| crystal | space group | case | method | remark | result | lab value |
|---|---|---|---|---|---|---|
| zinc-blende AlAs | - | (110) slab, 6.1 Å film | LDA | doubtful: it includes the strain energy of another functional's geometry | surface energy σ 0.9 J/m² | - |
| ordered MnSe0.5Te0.5 | P-6m2 | Sb_Se, 1 in 9 | PBEsol | doubtful: the average over energy may be far from the value at the Fermi level itself, and can even change the other way | electronic density of states near the Fermi level (within about 0.4 eV) 0.420 states/eV per atom | - |
| Al4CuZnO8 | F-43m | - | optB86b-vdW | doubtful: it includes the strain energy of another functional's geometry | alloy formation enthalpy from the I41/amd parent compounds CuAl2O4 and ZnAl2O4 2.148 meV/atom | - |
| Li3AgPCl | R3m | (11-20) surface, 14.2 Å film | PET-OMat-S (machine-learned potential) | - | surface energy σ -0.6 J/m² | - |
| TaVO5 | P21/m | (010) surface, 9.3 Å film | PBEsol | - | E_vac − E_CBM 5.3 eV | - |
| Ni6CoPt | P4/mmm | - | PBE | - | electronic density of states near the Fermi level (within about 0.4 eV) 1.435 states/eV per atom; spin polarization P close to the Fermi level -63.39 %; maximum local spin moment 1.875 μ_B | - |
| HfWCN | P3m1 | (11-20) surface, 5.9 Å film | PBEsol | - | electronic density of states near the Fermi level (within about 0.2 eV) 0.541 states/eV per atom | - |
| RhLaGe3 | I4mm | - | PBE | - | calculated band-gap energy 0.0 eV | band gap = 0 eV (a metal, no gap) |
| beta-Sn3N4 | P6_3/m | (0001) slab, 3.4 Å film | rev-vdW-DF2 | - | ionization energy 6.3 eV | Sn3N4 (Fd-3m): ionisation energy = 5.9 eV (film) |
| SnSSe | Cm | Br_Se (site 4 of 4), 1 in 8 | rev-vdW-DF2 | doubtful: it includes the strain energy of another functional's geometry | substitutional energy -0.5 eV | - |
| ordered Sn0.75Si0.25 | Fmm2 | - | HSE06 | doubtful: it includes the strain energy of another functional's geometry | alloy formation energy referenced to the I4/mmm phases of silicon and tin 92.98 meV/atom | - |
| WSTe | P-6m2 | Cl substituting for S, 1 in 8 | rev-vdW-DF2 | - | substitutional energy 1.4 eV | - |